compound	space group	case	method	volume [Å³ per atom]	measured
tetragonal I1 O2 P1 Th2	P4mm	-	DFT (PBEsol)	21.0	-
hexagonal calcium bismuth bromide (Ca2BiBr)	P-6m2	-	DFT (PBE)	34.4	-
orthorhombic SrHfCo2Ga10 intermetallic	Pmmm	-	MACE-MPA-0 (machine-learned potential)	17.3	-
PtIr3GeSi3	Pm	-	PET-OMat-S (machine-learned potential)	15.1	-
CsGaCuAs2	P-4m2	-	DFT-LDA	26.0	-
6H-zinc(II) selenide	-	[1-100] axis strained uniaxially by +3%	DFT (PBEsol)	22.6	unstrained ZnSe (F-43m): volume = 22.55 Å³/atom (diffraction)
orthorhombic calcium tin titanium oxide (CaSnTi2O6)	Amm2	-	DFT (PBE)	13.3	-
Lu2CoGa3	P63/mmc	-	DFT (PBE)	18.4	volume = 18.46 Å³/atom (diffraction)
rhombohedral Hf2PtNiSn2 intermetallic	R3m	-	MACE-MPA-0 (machine-learned potential)	20.3	-
rhombohedral manganese tin chloride (MnSnCl6)	R3	+2% (0001) biaxial strain	rev-vdW-DF2	26.1	-
monoclinic Co1 Ge1 Li2 O4	P2/m	[010] axis strained uniaxially by +1%	PET-OMat-S (machine-learned potential)	9.2	-
SnSi4Ge5	I-4	-0.8% uniaxial strain along [001]	DFT (PBEsol)	22.6	-
monoclinic hafnium zirconium vanadium nitride (HfZr2VN4)	C2/m	-	DFT (PBEsol)	11.0	-
rhombohedral Au2In3Ag intermetallic	R3m	-	PET-OMAD-S (machine-learned potential)	22.4	-
rhombohedral lanthanum zirconium oxide (La4Zr3O12)	R-3	-	DFT (PBE)	14.1	-
hcp copper	P63/mmc	-	r2SCAN meta-GGA	11.5	Cu (Fm-3m): volume = 11.60 Å³/atom (diffraction)